Compound	Symmetry	Case	observed	Theory	Remark	Result
F8 Sr1 Y2	C2/m	-1% uniaxial strain along [001]	-	DFT (PBEsol)	-	strain energy E_s 0.559 meV per atom; uniaxial normal stress (compression negative) -1.381 GPa
H2 Sr2 Te1	I4/mmm	-	-	PET-MAD-S 1.6 (machine-learned potential)	-	ΔH_f -1.22 eV per atom
Ga1 In2 Zr1	I4/mmm	-	-	TPSS	-	cell volume per atom 20.5 A^3/atom
YNi4Ge	Cmmm	-	-	hybrid DFT (HSE06)	-	Θ_D (elastic) 403.8 K
Ba2 O4 Pb1 Sr1	P4/mmm	-	-	hybrid DFT (HSE06)	-	theoretical VBM–CBM gap 2.43 eV
Cu4 Sc1 Zn1	F4̄3m	-	-	hybrid DFT (HSE06)	-	DOS within ~0.2 eV of E_F 0.382 states/eV per atom
La2Ag6AlGa3	P-6m2	-	-	vdW-DF3-opt1	-	ΔH_f -0.28 eV per atom
Cd2 Mg3 O5	R3̄m	-	-	r2SCAN+D3(BJ)	-	theoretical VBM–CBM gap 2.38 eV
L21 MnPd₂In	-	-0.75% biaxial strain in the (001) plane	-	PBEsol+DMFT	-	largest paramagnetic-state d-shell local moment at long times 4.019 Bohr magnetons; max. d-shell μ_inst 4.096 Bohr magnetons
Ba2Zn2BiSbF2	P4mm	-	-	DFT (PBEsol)	-	ΔH_f -1.76 eV per atom
Al1 In4 P5	Imm2	-	-	DFT (PBEsol)	-	longitudinal wave speed c_L in a polycrystal 5.155 km s⁻¹; polycrystalline transverse sound velocity 2.808 km s⁻¹; Θ_D (elastic) 322.0 K
Mo1 Pd1 Ta2	P4/mmm	-	-	DFT (r2SCAN)	-	lowest zone-centre optic mode frequency (negative when imaginary) 103.2 cm-1
PO2	C2	-	-	r2SCAN+D3(BJ)	-	cell volume per atom 15.8 A^3/atom
Mg2ZrRh4In	P4/mmm	-	-	DFT (r2SCAN)	-	bulk resistivity at room temperature 6.5 μΩ-cm
In1 Pd2 Sr1	P6₃/mmc	+1% uniaxial strain along [11-20], other dimensions held	-	hybrid DFT (HSE06)	-	DOS within ~0.2 eV of E_F 0.381 states/eV per atom; strain energy E_s 1.019 meV per atom; uniaxial normal stress (compression negative) 1.362 GPa
Ga2Al2N3P	P3m1	+1.6% uniaxial strain along [1-100]	-	DFT (r2SCAN)	-	cell volume per atom 12.9 A^3/atom
Ge2 Nb1 Ta1 Ti2	P4̄m2	on the lattice of Sc2TaNbGe2	-	HISS+SOC	-	theoretical VBM–CBM gap 0.00 eV
Au1 Mo1 Ti2	Ama2	-	-	DFT (PBEsol)	without LO-TO splitting	highest optical phonon frequency at Γ 344 cm-1
Ag1 Hf1 Zn2	Fm3̄m	-	-	r2SCAN+SOC	-	ΔH_f -0.07 eV per atom
Cs1 H2 Rb1 Te2	Pm	-	-	hybrid DFT (HSE06)	-	theoretical E_g (direct) 3.322 eV; direction-averaged hole mass m_h (harmonic mean) 0.793 mₑ
marcasite-type RuAs₂	-	+2% uniaxial strain along [001]	unstrained RuAs2 (Pnnm): thermal conductivity 16 W/(m K) (polycrystal, 295 K, laser flash)	PET-OMat-S+D3(BJ) (machine-learned potential)	-	directionally averaged lattice thermal conductivity κ_L at 300 K 33.99 W/m-K; average κ_L at 300 K (isotopically pure) 36.18 W/m-K
Ga1 Lu1 N1 Y2	P4/mmm	-	-	DFT (PBEsol)	-	incompressibility 100 GPa
Ga1 In1 Te4 Zn1	I4̄	-	-	r2SCAN+D4	doubtful	one-third of the trace of the high-frequency dielectric tensor 8.956; zero-frequency electronic refractive index (directional average) 2.993
Sc2SiGeO7	Cm	-	-	AK13	-	one-third of the trace of the high-frequency dielectric tensor 3.365; zero-frequency electronic refractive index (directional average) 1.834
Hf3TaAs	Pm-3m	-	-	SOGGA	without LO-TO splitting	highest optical phonon frequency at Γ 393 cm-1
Ba1 O1 Sn1 Sr2	P4/mmm	-	-	DFT (r2SCAN)	-	ΔH_f -1.65 eV per atom
Cs3 Pd2 Rb1 Se3 Te1	P1	-	-	DFT (PBEsol)	doubtful	electron band mass 0.73 mₑ
CdHgZnSe3	P3m1	-	-	DFT (r2SCAN)	-	cell volume per atom 26.9 A^3/atom
Be1 S3 Zn2	P3m1	-	-	PBEsol on HSE06 bands with spin–orbit coupling	-	directionally averaged electron mobility at 300 K 141.4 cm2/V·s; 300 K electron mobility parallel to the basal plane 136.5 cm2/V·s; electron mobility along the c axis at 300 K 151.4 cm2/V·s; μ_h (300 K, directional average) 56.34 cm2/V·s; basal-plane hole mobility at 300 K 70.53 cm2/V·s; c-axis μ_p at 300 K 27.96 cm2/V·s
Al1 As4 N1 Sb4	I4̄	-1% uniaxial strain along [110]	-	rSCAN	-	DOS within ~0.2 eV of E_F 0.078 states/eV per atom
Li1 Sc1 Se4 Zn2	I4̄2m	on the lattice of LiZn2GaSe4	-	hybrid DFT (HSE06)	-	theoretical VBM–CBM gap 3.26 eV
Ga2Al3N5	R3m	-	-	DFT (r2SCAN)	without LO-TO splitting	highest optical phonon frequency at Γ 851 cm-1